r²SCAN+rVV10 gives La3BiS6 [No. 11] a theoretical Eg of 1.3 eV.
r2SCAN gives MgAgAs-type ErNiSb (remark: 4f levels left out) a theoretical Eg of 0.4 eV.
HSE06 gives Ni2PtO6 [No. 162] a theoretical Eg of 2.1 eV.
r²SCAN+rVV10 predicts that RbNbB2O6 [No. 31] has a theoretical Eg of 3.8 eV.
r2SCAN predicts that Mn2Co3Ni9P7 [No. 174] has a theoretical Eg of 0.0 eV.
HSE06 predicts that CsSbF6 [F-43m] has a theoretical Eg of 8.2 eV.
HSE06 gives CdPdCl4 [P-42c] a theoretical Eg of 2.5 eV.
HSE06 predicts that BaInGeH [No. 156] has a theoretical Eg of 0.8 eV.
r²SCANh predicts that ordered In0.5Al0.5P [No. 122] has a theoretical Eg of 2.5 eV. Experiment gives In0.5Al0.5P (alloy, F-43m) a smallest direct gap of 2.69 eV (film, 5 K).
r²SCAN+rVV10 gives Na2RaSb2 [No. 139] a theoretical Eg of 0.0 eV.
r²SCAN+U predicts that NaGaV2Cl6 [No. 149] has a theoretical Eg of 2.7 eV.
r²SCAN+rVV10 predicts that Ge3O4F4 [No. 4] has a theoretical Eg of 3.0 eV.
PBE predicts that LiLaAs [No. 194] has a theoretical Eg of 0.0 eV.
r2SCAN predicts that Os4Al13 [C2/m] has a theoretical Eg of 0.0 eV. Measurements on it find a band gap of 0 eV (a metal, no gap).
r2SCAN predicts that Na5BaBi2 [No. 141] has a theoretical Eg of 0.0 eV.
HSEsol predicts that AgGaSi2P4 [No. 82] has a theoretical Eg of 1.8 eV.